Simulation summary

When NiCrSbO6 (C2/m) is calculated with r2SCAN meta-GGA, the volume is 10.2 Å³/atom. We ran PBE0 on Na3Mg(CO3)(PO4) (P21/m) and found that its volume is 11.6 Å³/atom. When it is measured, the volume is 11.58 Å³/atom (300 K, diffraction). When VOsIrZn (F-43m) is calculated with DFT (PBE), the volume is 13.8 Å³/atom. We ran r²SCAN+rVV10 on Bi2Ge2Te5 (P3m1) and found that its volume is 31.2 Å³/atom. We ran r2SCAN meta-GGA on K2CuTaSe4 (Fddd) and found that its volume is 29.5 Å³/atom. When it is measured, the volume is 28.92 Å³/atom (293 K, diffraction). We ran r2SCAN meta-GGA on Tl3VO4 (Ama2) and found that its volume is 19.3 Å³/atom. When MgCrO4 (I-4) is calculated with r²SCAN+U, the volume is 22.9 Å³/atom. Experiment gives MgCrO4 (Cmcm) a volume of 11.78 Å³/atom (diffraction). When MgNiSb (Pnma) is calculated with r²SCAN+rVV10, the volume is 18.1 Å³/atom. When ScNiPt6 (Fm-3m) is calculated with r2SCAN meta-GGA, the volume is 15.1 Å³/atom. When Ca3EuN2H2 (C2/m) is calculated with r2SCAN meta-GGA, the volume is 16.2 Å³/atom. We ran DFT (PBE) on Nb3Sb (Pm-3n) and found that its volume is 18.6 Å³/atom. Experimentally, Nb3Sb (Pm-3n) has a volume of 18.24 Å³/atom (diffraction). We ran DFT (PBE) on Cs2SrAu4 (Pbam) and found that its volume is 40.8 Å³/atom. We ran r²SCAN+U on Fe2(SO4)2(OH)·H2O (P1) and found that its volume is 10.4 Å³/atom. We ran r2SCAN meta-GGA on TlTaO3 (Fd-3m) and found that its volume is 15.2 Å³/atom. We ran r²SCAN+U on PtCrO4 (Cmmm) and found that its volume is 10.3 Å³/atom. We ran r2SCAN meta-GGA on LaPdAs (P63/mmc) and found that its volume is 22.4 Å³/atom. We ran DFT (PBE) on A15 Ta3Pt and found that its volume is 17.5 Å³/atom. When Zr3BiN (Cmcm) is calculated with r2SCAN meta-GGA, the volume is 19.0 Å³/atom. We ran r²SCAN+U on Li2Ni3CoO8 (Cm) and found that its volume is 9.2 Å³/atom. We ran DFT (PBE) on Ce3InP (Pm-3m) and found that its volume is 31.2 Å³/atom. We ran r2SCAN meta-GGA on Hg3O(SO4) (Cm) and found that its volume is 17.3 Å³/atom. We ran DFT (PBE) on α-MgSO4 and found that its volume is 11.6 Å³/atom. As measured, it has a volume of 11.03 Å³/atom (300 K, diffraction). When LaCeTeF4 (R3m) is calculated with HSE06 hybrid DFT, the volume is 17.8 Å³/atom. When AgCoF3 (Pnma) is calculated with r²SCAN+U, the volume is 12.6 Å³/atom. We ran r2SCAN meta-GGA on Cs3Pd(CN)3 (P-62m) and found that its volume is 27.8 Å³/atom. When LaSbO3 (P21/c) is calculated with r²SCAN+rVV10, the volume is 17.9 Å³/atom. When Re2P (Pnma) is calculated with DFT (PBE), the volume is 13.9 Å³/atom. As measured, it has a volume of 13.62 Å³/atom (diffraction). When BaNiO2 (Cmcm) is calculated with PBE+U, the volume is 16.2 Å³/atom. Experiment gives it a volume of 15.66 Å³/atom (diffraction). We ran HSEsol on Ti3Se3SCl4 (P1) and found that its volume is 23.7 Å³/atom. When Sr6SbAsN2 (Fm-3m) (NSP calculation) is calculated with r²SCAN+rVV10, the volume is 26.8 Å³/atom. When CuZn2GaPo4 (Pmn21) is calculated with r2SCAN meta-GGA, the volume is 31.1 Å³/atom. We ran HSEsol on NaCaBi (F-43m) and found that its volume is 34.2 Å³/atom.